When Hf<sub>2</sub>Se<sub>4</sub>Te<sub>2</sub>Zr [C2/m, no. 12] (+3.6% (100) biaxial strain) is calculated with PBE+D3(BJ), the first-shell Hf bond distance (max.) is 2.901 Å and the strain perpendicular to the (100) plane is -1.415 %.
We ran GGA-PBE on CO<sub>8</sub>Si<sub>3</sub> [C2/m, no. 12] (under 4 GPa) and found that its first-shell Si bond distance (max.) is 1.913 Å and its (V − V<sub>0</sub>)/V<sub>0</sub> is -2.634 %.
We ran LDA on HfO<sub>6</sub>PbSr<sub>2</sub> [Fm-3m, no. 225] (remark: doubtful: it includes the strain energy of another functional's geometry) and found that its ΔH<sub>f</sub> is -2.91 eV/atom.
We ran GGA-PBE on MoO3 [Pm-3m] (remark: doubtful) and found that its cell volume per atom is 13.9 A^3/atom. Experiment gives MoO3 (Pnma) a volume of 12.69 Å³/atom (diffraction).
We ran SevenNet-l3i5 (machine-learned potential) on CuZnTe2 [Pmc21] and found that its ΔH<sub>f</sub> is -0.21 eV/atom.
We ran GGA-PBEsol on Cd3Hg3S4Se2 [Cm] (-1.6% uniaxial strain along [100]) and found that its first-shell Se bond distance (max.) is 2.651 Å and its average transverse strain is 0.587 %.
We ran GGA-PBEsol on GeNNaO [Pca2<sub>1</sub>, no. 29] ([001]–[010] shear strain: +4.5%) and found that its mean distance to the closest neighbouring atom is 1.913 Å and its first-shell Ge bond distance (max.) is 1.878 Å.
When Bi<sub>2</sub>Pb<sub>2</sub>Te<sub>5</sub> [Cm, no. 8] is calculated with SevenNet-l3i5 (machine-learned potential), the ΔH<sub>f</sub> is -0.27 eV/atom. In the lab, Bi2Pb2Te5 (P-3m1) shows a formation enthalpy of -225 kJ/mol.